Calculated properties

Q: What does DFT-r2SCAN give for Ni5Ir4Si4 (I4/m)?
A: The reflectance (λ = 450 nm) is 51 %, the reflectance (λ = 550 nm) is 55 %, the reflectance (λ = 633 nm) is 59 % and the reflectance (λ = 650 nm) is 59 %.

Task: estimate the DFT-r2SCAN result for Hf2Co2Cu (Immm).
Answer: Hf 5d partial density of states at the Fermi level per eV per Hf atom 0.85, Co 3d partial density of states at the Fermi level per eV per Co atom 0.41 and Cu 3d partial density of states at the Fermi level per eV per Cu atom 0.13

Task: estimate the DFT-r2SCAN result for YFePt6 (P4/mmm).
Answer: stiffness matrix element C11 281 GPa, stiffness matrix element C12 176 GPa, stiffness matrix element C13 174 GPa, stiffness matrix element C33 290 GPa, stiffness matrix element C44 104 GPa and stiffness matrix element C66 98.1 GPa

Q: What does DFT-r2SCAN give for CaNi2Al3 (P6/mmm)?
A: The ħω_p is 3.97 eV, the root mean square (RMS) electron velocity on the Fermi surface is 4.85 ×10⁵ m/s, the bulk resistivity × electron mean free path is 16.5 ×10⁻¹⁶ Ω m², the smallest principal plasma frequency is 3.18 eV, the plasma frequency along the direction where it is highest is 5.21 eV and the figure of merit ρλ along the optimal transport axis is 10.9 ×10⁻¹⁶ Ω m².

Task: estimate the DFT-r2SCAN result for LaMg6Ni6 (Immm).
Answer: enthalpy of formation -0.10 eV/atom

Q: What does DFT-r2SCAN give for CaLa5S8 (I-4) (remark: metallic, and in good metals electrons carry most of the heat)?
A: The bulk-to-shear modulus ratio is 2.13, the longitudinal wave velocity is 4.86 km s⁻¹, the speed of sound (transverse waves) is 2.61 km s⁻¹, the average speed of sound is 2.91 km s⁻¹, the T_Debye is 302 K and the theoretical minimum κL is 0.68 W/(m K).

Task: estimate the r²SCAN+U result for Tl2SrUF8 (Pmmm).
Answer: enthalpy of formation -3.38 eV/atom

Task: estimate the DFT-r2SCAN result for Mg3Pt2AuGa3 (P-62m).
Answer: average Bader charge of Mg 1.62 e, average Bader charge of Pt -1.96 e, average Bader charge of Au -1.51 e and average Bader charge of Ga 0.19 e

Q: What does r²SCAN+rVV10 give for C13H14BrNO2S2 (P-1)?
A: The C–H nearest-neighbor distance is 1.08 Å, the C–N nearest-neighbor distance is 1.16 Å, the C–O nearest-neighbor distance is 1.35 Å, the NN C–C separation is 1.37 Å, the C–S nearest-neighbor distance is 1.75 Å and the C–Br nearest-neighbor distance is 1.90 Å.

In experiments on CeRuSi2 (P21/m), the saturation moment per atom is 0.0525 μB (monoclinic NdRuSi2-type, SQUID magnetometry).
Q: What does DFT-r2SCAN give for CeRuSi2 (P21/m)?
A: The net spin moment is 0.00 μB/atom.

Q: What does DFT-r2SCAN give for Mg2Pd4SnBi (R-3m)?
A: The shear modulus of elasticity is 29.4 GPa, the Young's modulus is 80.8 GPa, the lateral contraction ratio ν is 0.38, the D_calc is 9.48 g/cc, the incompressibility K is 108 GPa and the universal anisotropy index (5G_V/GR + KV/KR − 6) is 2.0.

Task: estimate the r²SCAN+U result for SrCo(CO3)2 (P-1).
Answer: enthalpy of formation -2.01 eV/atom